DFT (PBEsol) predicts that an isolated sheet of GeGa2Te4 has a density of states within about 0.2 eV of the Fermi level of 0.281 states/eV per atom.
DFT (PBEsol) predicts that Co2Pt5NiSi8 (Cm) (+2% uniaxial strain along [100]) has a lattice constant a of 11.98 Å, a lattice constant b of 6.841 Å, a lattice constant c of 5.344 Å, a density of 10.44 g/cm³, a mean distance to the nearest neighbour of 2.325 Å and a shortest distance from Ni to its first shell of neighbours of 2.356 Å.
GFN1-xTB (tight binding) gives a sheet of WSe2 (+3% biaxial strain in its plane) (remark: without LO-TO splitting) a top optical phonon of 297 cm-1.
CHGNet 0.3.0 (machine-learned potential) gives trigonal MgZn5Se3Te3 (P3m1) a volume of 27.2 Å³/atom.
r2SCAN meta-GGA gives Pb3HfZr2O9 (Cmmm) a lattice constant a of 5.875 Å, a lattice constant b of 17.66 Å, a lattice constant c of 4.132 Å, a density of 8.726 g/cm³ and a mean distance to the nearest neighbour of 2.196 Å.
r2SCAN meta-GGA predicts that MgAg2 (P63/mmc) (remark: doubtful: the k-mesh, or the interpolation on it, may be too coarse) has a density of states within about 0.4 eV of the Fermi level of 0.357 states/eV per atom.
DFT (PBE) gives orthorhombic perovskite BaTiO3 a volume of 13.3 Å³/atom. Experimentally, it has a volume of 12.87 Å³/atom (diffraction).
GFN1-xTB (tight binding) gives tetragonal ordered InP0.5As0.5 (P-4m2) ((001) plane strained biaxially by +3%, remaining dimensions unchanged) (remark: without LO-TO splitting) a top optical phonon of 294 cm-1.
PBE+D3(BJ) predicts that monoclinic HfCl4 (P2/c) (-3% [001] uniaxial strain, lateral dimensions fixed) has a theoretical band gap of 3.95 eV.
DFT-LDA predicts that orthorhombic ordered Zr0.25Ti0.75O2 (C222) (remark: doubtful: it includes the strain energy of another functional's geometry) has an energy of formation of -3.47 eV/atom.
PET-OMat-S (machine-learned potential) predicts that tetragonal Ni5Zn4Sn (P4/mmm) (remark: without LO-TO splitting) has a top optical phonon of 232 cm-1.
PW91 gives trigonal ordered Cd0.5Mg0.5Te (P3m1) a shear modulus (Hill average) of 11.52 GPa, a Young's modulus (Hill average) of 31.26 GPa, an elastic constant C11 of 51.92 GPa, an elastic constant C12 of 32.19 GPa and an elastic constant C13 of 24.85 GPa.
SevenNet-0+D3(BJ) (machine-learned potential) gives β-InSe a shear modulus (Hill average) of 8.83 GPa, a Young's modulus (Hill average) of 24.32 GPa, an elastic constant C11 of 60.29 GPa, an elastic constant C12 of 30.45 GPa, an elastic constant C13 of 16.38 GPa and an elastic constant C33 of 53.14 GPa.
DFT (PBEsol) gives rhodochrosite (MnCO3) (uniaxially strained by -1% along [11-20]) a mean transverse strain of 0.369 %.
PBE+D4 predicts that zinc-blende InSb (F-43m) (-2% equibiaxial strain in (111)) (remark: without LO-TO splitting) has a top optical phonon of 182 cm-1. Experimentally, unstrained InSb (zinc blende, F-43m) has a highest zone-centre phonon of 180 cm⁻¹ (Raman spectroscopy).
DFT (PBEsol) predicts that orthorhombic ordered Sn0.5Ge0.5 (Imm2) (+1.2% equibiaxial strain in (100)) has a density of states within about 0.2 eV of the Fermi level of 0.116 states/eV per atom, an energy relative to the unstrained cell of 2.167 meV/atom and a mean in-plane stress, positive in tension of 1.019 GPa.
DFT (PBEsol) predicts that CdZnTe2 (P3m1) (at 3 GPa) has a lattice constant a of 4.328 Å, a lattice constant c of 7.208 Å, a density of 6.148 g/cm³, a mean distance to the nearest neighbour of 2.630 Å, a shortest distance from Cd to its first shell of neighbours of 2.728 Å and a longest distance from Cd to its first shell of neighbours of 2.743 Å.
DFT (PBEsol) gives B20 CoGe (P213) a volume of 11.9 Å³/atom.
MACE-MPA-0 (machine-learned potential) gives trigonal Pb6C5Ge (P3m1) (remark: doubtful: it includes the strain energy of another functional's geometry) an energy of formation of 1.26 eV/atom.
DFT (PBE) predicts that monoclinic Ta3W4Ag (Pm) (under 10 GPa) has a longest distance from Ta to its first shell of neighbours of 3.223 Å and a change in volume of -3.914 %.
PET-OMat-S+D3(BJ) (machine-learned potential) predicts that Ga4TeSe3 (P3m1) (+1% biaxial strain in the (0001) plane) has a volume of 26.2 Å³/atom.
DFT-LDA predicts that Li3Pt (Fm-3m) (remark: without LO-TO splitting) has a top optical phonon of 453 cm-1.
DFT (PBE) predicts that NbWCN (Pmma) has a volume of 10.5 Å³/atom.
MACE-MPA-0 (machine-learned potential) predicts that CdSiO3 (C2/m) (-4.5% biaxial strain in the (100) plane) has a volume of 13.3 Å³/atom. Measurements on unstrained CdSiO3 (P21/c) find a volume of 12.62 Å³/atom (293 K, diffraction).
DFT (PBEsol) predicts that trigonal Cs2TiF6 (P-3m1) (+1.5% equibiaxial strain in (0001)) has a volume of 18.5 Å³/atom. Experimentally, unstrained Cs2TiF6 (P-3m1) has a volume of 18.59 Å³/atom (295 K, diffraction).
Stillinger-Weber (force field) predicts that trigonal ordered ZnS0.75Se0.25 (P3m1) (+2% equibiaxial strain in (0001)) has an energy relative to the unstrained cell of 6.447 meV/atom and a mean in-plane stress, positive in tension of 2.549 GPa.
r2SCAN+D4 gives Ga4As3Sb (Cm) a theoretical smallest direct gap of 0.518 eV. Experiment gives GaAs0.75Sb0.25 (alloy, F-43m) a band gap of 1.08 eV (film, 300 K, photoemission).
DFT (PBE) gives tetragonal DyMnAl3 (P4/mmm) a volume of 17.8 Å³/atom.
DFT (PBEsol) predicts that tetragonal MnFeCo3Ni3 (P-4m2) (-2% equibiaxial strain in (001)) has a net moment of 1.39 μB/atom.
DFT-LDA gives hexagonal Mn5Si3 (P63/mcm) a volume of 10.5 Å³/atom. As measured, it has a volume of 12.38 Å³/atom (diffraction).
PET-OMat-S (machine-learned potential) gives monoclinic SnPbGe2Si16 (Pm) a volume of 22.2 Å³/atom.
DFT (PBE) predicts that orthorhombic MgGeSb2 (Pna21) (+1% equibiaxial strain in (001)) has a mean electron mass of 0.04 m_e.